SOGGA11 gives MoNbSe3Te in #164 a density of states within about 0.4 eV of the Fermi level of 0.442 states/eV per atom. r2SCAN+SOC predicts that the (110) surface of Al2MgPdPt2Zr3 in #38 (3.5 Å film) has an electron affinity of 3.67 eV. hybrid DFT (HSE06) gives the (110) surface of CN3Nb2Ti2 in #123 (10.8 Å film) a work function of 2.96 eV. WC predicts that an ultrathin sheet of Mo2Se6W has an electron affinity of 3.68 eV. MACE-MPA-0 (machine-learned potential) gives IrNiScY in #216 a lowest optical phonon at the zone centre (negative if imaginary) of 103.7 cm⁻¹. DFT (r2SCAN) predicts that AgBPd2 in #160 has a density of states within about 0.4 eV of the Fermi level of 0.222 states/eV per atom. DFT (r2SCAN) predicts that the Cd_Ga defect (site 3 of 6) in ordered In0.25Ga0.75N in #156 (1 in 18) has a lattice constant a of 3.282 Å, a lattice constant c of 21.54 Å, a mean distance from the doped site to its 4 nearest neighbours of 2.214 Å and a change in volume per atom of 1.444 %. r2SCAN+D3(BJ) predicts that Ag2CuSe4Sn in #121 has a formation energy of -0.23 eV per atom. HSEsol gives ZrGe in Pnma a density of states within about 0.4 eV of the Fermi level of 0.233 states/eV per atom. DFT (r2SCAN) predicts that the (0001) surface of CdO in #194 (9.5 Å film) has a surface energy of 0.64 J/m². When CdO (Fm-3m) is measured, the mean surface energy is 0.5 J/m² (rough surface enthalpy from heat of dissolution of powder, heat of solution calorimetry). DFT (PBEsol) predicts that the (10-10) surface of FeNi2 in #189 (17.6 Å film) has a mean distance to the nearest neighbour of 2.367 Å, a distance between the film's outermost nuclei of 15.73 Å and a shortest distance between two atoms of 2.335 Å. DFT (LDA) predicts that the (010) surface of CsF3Na2 in #71 (9.1 Å film) (remark: doubtful: it includes the strain energy of another functional's geometry) has a surface energy of 0.45 J/m². DFT (r2SCAN) gives the (11-20) surface of Cu2MgSrZn2 in #164 (6.4 Å film) a work function of 3.48 eV. HSE12s predicts that the (110) surface of AuCu2Zn in Pmm2 (6.5 Å film) has a calculated band gap of 0.00 eV. DFT (r2SCAN) predicts that a (110)-oriented film of Fe2MnNi2Pd (about 7 Å thick (on the ordered crystal's own axes), with V for the outermost Mn) (remark: doubtful) has a work function of 4.44 eV. DFT (PBEsol) gives ordered In0.2Ga0.8P in #119 a mean electron effective mass of 0.17 electron masses. r2SCAN+D3(BJ) predicts that AlCaSiZn2 in #44 (remark: doubtful: it includes the strain energy of another functional's geometry) has a formation energy of -0.38 eV per atom. hybrid DFT (HSE06) predicts that the (100) surface of Rh2SiTi in #139 (5.9 Å film) (remark: doubtful: it includes the strain energy of another functional's geometry) has a surface energy of 2.45 J/m². DFT (PBEsol) predicts that LuO4V in #13 has a calculated band gap of 1.78 eV. As measured, LuO4V (I41/amd) has a band gap of 3.79 eV (normal-incidence reflectance maximum). HSE06+D3 predicts that the V_P^{0} defect (site 1 of 2) in P2S7 in #2 (36-atom cell) has a mean outward shift of the defect site's first shell of neighbours of -0.368 Å and a largest shift of a host atom of 1.806 Å. DFT (PBEsol) predicts that AlTi2 in #189 has a density of states within about 0.4 eV of the Fermi level of 0.877 states/eV per atom. PBEsol+DMFT predicts that the Pd_In defect in epsilon-In2S3 (25% Pd) has a largest lasting moment of a d shell in the paramagnet of 0.128 μB and a largest instantaneous moment of a d shell of 0.929 μB. r2SCAN+rVV10 predicts that the Ti_Hf defect in a sheet of HfS2Se2Ta (1 in 6) (remark: doubtful) has a work function of 5.06 eV. DFT (PBEsol) predicts that the (100) surface of CoIr2Ru in #139 (5.6 Å film) (remark: doubtful: the cells may be in different spin or electronic states, so their differences needn't come from the stated change) has a spin polarisation near the Fermi level of -3.88 % and a largest spin moment on one atom of 1.209 μB.